tetragonal Pd₅TlAs [P4/mmm, tetragonal] was studied in r2SCAN, where its lattice constant a equals 4.037 Å, its lattice constant c equals 7.116 Å, its density equals 11.62 g/cm³, its mean distance to the nearest neighbour equals 2.600 Å, its shortest distance from Pd to its first shell of neighbours equals 2.499 Å and its longest distance from Pd to its first shell of neighbours equals 2.902 Å. In the lab, it shows a = 4.001, c = 7.043 Å (powder XRD).
trigonal V₃S₄Se₂ [P3̄m1, trigonal] (constrained to the Sn₃S₄Se₂ lattice) was studied in LDA, where its density of states at the Fermi level equals 1.456 states/eV per atom, its spin polarisation near the Fermi level equals 93.07 % and its largest spin moment on one atom equals 1.331 μB.
Within rSCAN, orthorhombic WMoSi₄ [Cmmm, orthorhombic] ((100)-plane biaxial strain: +3%) is found to have a density of states within about 0.2 eV of the Fermi level of 0.078 states/eV per atom.
Within r2SCAN, an isolated sheet of tungsten ditelluride is found to have an electron affinity of 3.66 eV.
Within PET-OMat-S (machine-learned potential), orthorhombic Ca₂Cu [Pnma, orthorhombic] (uniaxially strained by +3.6% along [100]) is found to have a volume of 30.6 Å³/atom.
Within HSE06@PBE, trigonal Ge₂As₂Te₅ [P3̄m1, trigonal] ((0001)-plane biaxial strain: -1%) is found to have a calculated band gap of 0.55 eV.
Within PBEsol, tetragonal Hf₃ZrO₈ [P4̄2m, tetragonal] ((001)-plane biaxial strain: -1.2%) (remark: without LO-TO splitting) is found to have a top optical phonon of 739 cm-1.
B2AsSb [P3m1] (-0.8% biaxial strain in the (0001) plane) was studied in HSE06@PBE, where its calculated smallest direct gap equals 1.861 eV.
trigonal SnPb₂CGe₂ [P3m1, trigonal] was studied in rev-vdW-DF2, where its volume equals 25.5 Å³/atom.
tetragonal Cu₂MnGaTe₄ [I4̄, tetragonal] was studied in PET-OMat-S (machine-learned potential), where its volume equals 27.9 Å³/atom.
rhombohedral alumina [R3m, rhombohedral] was studied in rigid-ion Morse (force field), where its volume equals 8.8 Å³/atom. When Al2O3 (R-3c) is measured, the volume is 8.47 Å³/atom (300 K, diffraction).
tetragonal Ag₂CuIn [P4/mmm, tetragonal] was studied in PBEsol, where its lowest optical phonon at the zone centre (negative if imaginary) equals 79.99 cm⁻¹.
Within rev-vdW-DF2, hexagonal WVSe₂Te₂ [P6̄m2, hexagonal] (constrained to the WMoSe₂Te₂ lattice) is found to have a mean distance to the nearest neighbour of 2.624 Å and a mean distance from the V site to its 6 nearest neighbours of 2.522 Å.
Within RPBE, tetragonal Mn₂AuZn [P4/mmm, tetragonal] (uniaxially strained by -2.25% along [001]) is found to have a net moment of 0.00 μB/atom.
monoclinic TaNbO₅ [P2₁/m, monoclinic] (under 4 GPa pressure) was studied in PBEsol, where its hole mass (harmonic mean over directions) equals 2.065 m_e.
Fe4CoO5 [I4/mmm] (+4.5% shear strain between [110] and [001]) was studied in MACE-MPA-0 (machine-learned potential), where its energy relative to the unstrained cell equals 4.827 meV/atom and its shear stress equals 3.191 GPa.
Within bond-order (force field), gallium arsenide (shear strain of +4.5% between the [110] and [001] directions) is found to have a lowest optical phonon at the zone centre (negative if imaginary) of 304.3 cm⁻¹.
hexagonal boron nitride (uniaxially strained by +1% along [112̄0]) was studied in HSE06@PBE, where its calculated smallest direct gap equals 4.773 eV. Experiment gives BN (hexagonal (layered), P63/mmc) a smallest direct gap of 6.42 eV (film, 300 K, photocurrent excitation spectroscopy).
tetragonal MgSnTe₂ [P4/mmm, tetragonal] was studied in PBEsol, where its lowest optical phonon at the zone centre (negative if imaginary) equals 44.11 cm⁻¹.
fcc iron was studied in PET-OMat-S (machine-learned potential) (remark: not the ground state), where its longitudinal speed of sound in a polycrystal equals 5.152 km/s, its transverse speed of sound in a polycrystal equals 3.327 km/s and its elastic Debye temperature equals 499.1 K. Experimentally, Fe (Im-3m) has a longitudinal speed of sound of 6.064 km/s (298 K) and a transverse speed of sound of 3.24 km/s (polycrystal, 295 K). Experimentally, Fe (cubic) has a Debye temperature of 472.44 K (0 K, from elastic constants).
rhombohedral CdNiO₂ [R3̄m, rhombohedral] ((0001)-plane biaxial strain: +2.4%, cell clamped out of plane) was studied in PBE, where its net moment equals 0.00 μB/atom.
Within PET-MAD-S 1.6 (machine-learned potential), rhombohedral In₂Ga₂Sb₃F₃ [R3, rhombohedral] is found to have a lowest optical phonon at the zone centre (negative if imaginary) of 18.08 cm⁻¹.
alpha-cristobalite SiO2 [P41212] was studied in GW (G0W0@PBE), where its calculated smallest direct gap equals 8.707 eV. In the lab, SiO2 (P42/mnm) shows an optical gap of 8.75 eV (single crystal, 290 K, optical absorption threshold).
Within HSE06@PBE, trigonal MoSeTe [P3̄m1, trigonal] ((0001)-plane biaxial strain: -1.2%) is found to have a calculated band gap of 0.81 eV.